r²SCANh run on GaInLi₂Se₄ in #121 finished: computed min. direct gap = 2.345 eV
DD-RSH-CAM run on CsRbTeF6 in P3, -0.5% biaxial strain in the (0001) plane finished: computed band gap = 9.00 eV
optB88-vdW run on SnPb₂SrTe₄ in #123 finished: hole effective mass (harmonic mean over directions) = 0.171 m0
AM05 run on Ni₄Pt₂FeMn in #21 finished: computed band gap = 0.00 eV
hybrid DFT (HSE06) run on FeCo2Pb in Fm-3m finished: C44 = 66.03 GPa, largest atomic spin magnetic moment = 3.368 μB, Poisson's ratio from the Hill-averaged bulk and shear moduli = 0.248, vL (polycrystal) = 3.903 km/s, isotropic aggregate VS = 2.259 km/s, Debye temperature from elastic constants = 306.7 K
DFT (r2SCAN) run on SnPb₂GeP₄ in #82, constrained to the Cd₂SnGeP₄ lattice finished: density of states N(E) averaged over approximately EF ± 0.2 eV = 0.280 states/eV per atom
hybrid DFT (HSE06) run on Sr₄BrCl₃I₄ in #1 (remark: doubtful: it includes the strain energy of another functional's geometry) finished: ΔHf = -2.24 eV per atom
r²SCAN50 run on CsH2PO3S in Cm finished: computed band gap = 8.59 eV
DFT (r2SCAN) run on Sc2NS in R-3m finished: bulk resistivity × MFP, basal plane = 12.19 10⁻¹⁶ Ω m², c-axis resistivity–mean free path product = 22.97 10⁻¹⁶ Ω m²
DFT (PBEsol) run on GaInTe in #156, -2% strain applied along the [0001] axis finished: softest optical mode frequency at q = 0 (negative if unstable) = 74.96 cm-1
DFT (PBEsol) run on Ga₂Zn₂O₅ in #160 finished: C13 = 111.9 GPa, C33 = 294.3 GPa, C44 = 49.75 GPa, Poisson's ratio from the Hill-averaged bulk and shear moduli = 0.367, vL (polycrystal) = 6.409 km/s, isotropic aggregate VS = 2.937 km/s
PET-MAD-S 1.6 (machine-learned potential) run on Cd₄S₂SeTe in #160 finished: Voigt–Reuss–Hill shear modulus = 15.79 GPa, Hill-averaged Young's modulus = 42.81 GPa, C11 = 74.73 GPa, C12 = 38.48 GPa, C13 = 34.19 GPa, C33 = 80.77 GPa
DFT (r2SCAN) run on Al₃Ga₂InSb₆ in #156, biaxial ε∥ = -2%, (11-20) plane (remark: without LO-TO splitting) finished: highest optical phonon frequency at Γ = 340 cm-1
HSE06+D3 run on Sr2SeI2 in P-3m1, on the lattice of Sr2TeI2 (remark: without LO-TO splitting) finished: highest optical phonon frequency at Γ = 151 cm-1
DFT (LDA) run on AlHgSI in #156 finished: ΔHf = -0.67 eV per atom
DFT (PBEsol) run on Ti₂Se in #129 finished: average volume per atom = 17.2 Å³ per atom [measured: Ti2Se (Pnnm): volume 16.46 Å³/atom (diffraction)]